DFT results

Formula	Space group	Case	observed	Functional	Remark	Result
Si-II	-	(001) slab, 7.9 Å film	Si (Fd-3m): work function 4.85 eV (single crystal, (001) face, 2x1 reconstructed clean surface)	PBEsol	-	work function 4.68 eV
LaRu$_3$Si$_2$ (lanthanum ruthenium silicide)	P6/mmm	Ga$_{\mathrm{Si}}$ center, 25% Ga	-	PBE	-	lattice constant a 5.687 Å; lattice constant c 3.660 Å; mean distance from the doped site to its 6 nearest neighbours 2.530 Å; change in volume per atom 1.184 %
SnSi$_2$Ge$_3$	P3m1	P$_{\mathrm{Ge}}$ center (next to 1 Ge and 3 Sn), 1 in 12	-	r²SCAN	doubtful: it includes the strain energy of another functional's geometry	substitution energy 0.16 eV
ordered W$_{0.5}$Mo$_{0.5}$S$_2$	Pm	-	W0.5Mo0.5S2 (alloy, P63/mmc): smallest direct gap 1.85 eV (photoluminescence)	HSE06@PBE	-	theoretical smallest direct gap 2.091 eV
ordered Hf3TaTe0.5S0.5Se7	-	two-dimensional structure	-	PBEsol	-	density of states within about 0.4 eV of the Fermi level 0.305 states/eV per atom
zinc-blende InAs	F-43m	S substituting for As, 1 in 16	-	LDA	-	theoretical gap between filled and empty levels 0.000 eV
intermetallic NiFe	P$\bar{6}$m2	-	NiFe (alloy, Fm-3m): saturation moment per atom 1.64 μB (magnetic induction)	PBEsol	-	net magnetic moment 1.53 μB per atom
ordered Si$_{0.5}$Ge$_{0.5}$O$_2$	P2$_1$	(100) slab, 4.4 Å film	-	PBEsol	-	electron affinity 4.37 eV